Computed values

PBEsol run on FeMnSb [P4/nmm] finished: volume = 15 Å³ per atom
PET-OMat-S (machine-learned potential) run on MoWN2 [P-3m1], under uniaxial strain of +1.5% in the [0001] direction finished: volume = 10 Å³ per atom
r2SCAN run on PtSi [Pm-3m] finished: volume = 14 Å³ per atom [experiment: PtSi (Pnma): volume = 14.79 Å³/atom (diffraction)]
PBEsol run on CoRu2Ta [P4/mmm] finished: volume = 13 Å³ per atom
PET-OMat-S (machine-learned potential) run on Ba4As3 [I-43d], -1.5% uniaxial strain along [001] finished: volume = 36 Å³ per atom
rev-vdW-DF2 run on W2SeTe3 [P-3m1] finished: volume = 24 Å³ per atom
PET-OMat-S+D3(BJ) (machine-learned potential) run on tetragonal HfO2, P = 9 GPa finished: volume = 11 Å³ per atom [experiment: HfO2 (P21/c) at ambient pressure: volume = 11.53 Å³/atom (diffraction)]
PET-OMAD-S (machine-learned potential) run on Nb5V2C3N4 [Imm2], +2.4% biaxial strain in the (001) plane finished: volume = 10 Å³ per atom
PET-OMat-S (machine-learned potential) run on TiOsP [P-62m], -2% biaxial strain in the (10-10) plane finished: volume = 14 Å³ per atom
PBEsol run on chalcopyrite InAgSe2, +2% (001) biaxial strain finished: volume = 28 Å³ per atom [experiment: unstrained InAgSe2 (I-42d): volume = 27.00 Å³/atom (diffraction)]
PBEsol run on wurtzite GaN [P63mc], -0.75% (0001) biaxial strain finished: volume = 11 Å³ per atom [experiment: unstrained GaN (P63mc): volume = 11.52 Å³/atom (diffraction)]
AM05 run on Pb4HgPd [I422], under uniaxial strain of +1% in the [001] direction finished: volume = 26 Å³ per atom
PBE run on SnSi3 [P21/m] finished: volume = 24 Å³ per atom
GFN1-xTB (tight binding) run on AlB3N2P2 [P3m1], -2.4% (0001) biaxial strain finished: volume = 10 Å³ per atom
PBE+U run on Mn2Nb2VO8 [C2/c] finished: volume = 12 Å³ per atom
PET-MAD-S 1.6 (machine-learned potential) run on Pd8PI [P-4] finished: volume = 16 Å³ per atom
PBEsol run on Ga2Ca [Imma] (remark: doubtful) finished: volume = 21 Å³ per atom
PET-OMat-S (machine-learned potential) run on Hf6C5N [C2/m] finished: volume = 12 Å³ per atom
SevenNet-0+D3(BJ) (machine-learned potential) run on YInN2 [P21/m] finished: volume = 14 Å³ per atom
PBE run on Rh3Ir3HfAs4 [Amm2] finished: volume = 16 Å³ per atom
Stillinger-Weber (force field) run on Cd4HgTe5 [P3m1] finished: volume = 34 Å³ per atom
PBE run on Pt2Fe5Ni [Cmmm] finished: volume = 13 Å³ per atom
PBE run on LaCa3Ge8 [P-4m2] finished: volume = 24 Å³ per atom
GFN1-xTB (tight binding) run on Ti3ZrN4 [C2/m], +2% (010) biaxial strain finished: volume = 10 Å³ per atom